Simulation summary

1. MoBi2O6 (P2_1/c, #14): r2SCAN0 heat of formation -1.64 eV atom⁻¹
2. cubic lanthanum dihydride: BLYP unit-cell edge length a 5.736 angstrom [expt.: a = 5.667 Å (fluorite, X-ray diffraction)]
3. xenotime yttrium(III) phosphate: GGA-PBEsol heat of formation -3.12 eV atom⁻¹
4. Cr2SiO4 (chromous orthosilicate) (Fddd, #70): rVV10 heat of formation -2.09 eV atom⁻¹
5. CrCl2 (chromium dichloride) (Pnnm, #58): DFT-LDA spin contribution to the Cr magnetic moment 3.11 μ_B [expt.: ordered moment = 3.86 μB (distorted rutile, for Cr)]
6. hcp technetium: revPBE compression modulus 290 GPa [expt.: bulk modulus = 281 GPa]
7. rutile-type magnesium dihydride: optB88-vdW unit-cell edge length a 4.502 angstrom, lattice parameter c 2.995 angstrom [expt.: a = 4.501, c = 3.01 Å (α, rutile)]
8. Ni3S2 (nickel subsulphide) (R32, #155): MS2 longitudinal sound speed cl 5.77 km s⁻¹, shear-wave speed 3.15 km s⁻¹, ΘD 442 K
9. InTi2C MAX phase: r2SCAN+D3 G_iso 111 GPa, E_iso 265 GPa, polycrystalline Poisson's ratio ν 0.194, C11 316 GPa, C12 73.1 GPa, C13 61.3 GPa
10. RbYTe2O6 (Pnma, #62): HSE06, corrected for spin-orbit coupling theoretical minimum direct band gap 4.47 eV
11. orthorhombic perovskite lanthanum scandium oxide: GGA-PBE unit-cell edge length a 5.834 angstrom, lattice constant b 8.142 angstrom, lattice parameter c 5.696 angstrom [expt.: a = 5.794, b = 8.095, c = 5.678 Å (295 K, on the paper's own axes)]
12. antifluorite dimagnesium silicide: rev-vdW-DF2 compression modulus 55 GPa [expt.: bulk modulus = 55 GPa]
13. 1T-vanadium(IV) selenide: GGA-PBEsol volume 19.1 Å³/atom
14. MnNb2O6 (manganese(II) niobate) (Pbcn, #60): r2SCAN+U spin contribution to the Mn magnetic moment 4.21 μ_B
15. SrFe2As2 (strontium iron arsenide) (I4/mmm, #139): GGA-PBEsol unit-cell edge length a 3.920 angstrom, lattice parameter c 11.281 angstrom [expt.: a = 3.928, c = 12.392 Å (tetragonal ThCr2Si2-type (122), powder X-ray diffraction)]
16. AlB2-type zirconium boride: SCAN G_iso 238 GPa, E_iso 539 GPa, polycrystalline Poisson's ratio ν 0.131, C11 581 GPa, C12 57.1 GPa, C13 121 GPa [expt.: shear modulus = 225 GPa (298 K, common value for TiB2, ZrB2 and HfB2), Young's modulus = 500 GPa (ceramic, 298 K), Poisson's ratio = 0.144 (AlB2 type), C11 = 567.8 GPa (single crystal, 300 K), C12 = 56.9 GPa (single crystal, 300 K), C13 = 120.5 GPa (single crystal, 300 K)]